First-principles data

formula & symmetry & theory & cell volume per atom [Å^3/atom] & experiment \\
\hline
TaW2ReAs & P4/nmm & r²SCAN & 16.1 & - \\
KPt4Si4 & I422 & r²SCAN & 18.4 & - \\
Ag16FeAl7B8O32 & P1 & r²SCAN & 10.9 & - \\
SnO2 & Pbcn & r²SCAN & 12.0 & SnO2 (P42/mnm): volume = 11.92 Å³/atom (diffraction) \\
La3AgSb2Te2 & Cc & r²SCAN+rVV10 & 30.0 & - \\
AgTaMo2S6 & Cmc21 & r²SCAN+rVV10 & 19.5 & - \\
Re3Al2B & P4132 & r²SCAN & 13.1 & - \\
RbCu2PaS4 & Ama2 & r²SCAN & 27.1 & - \\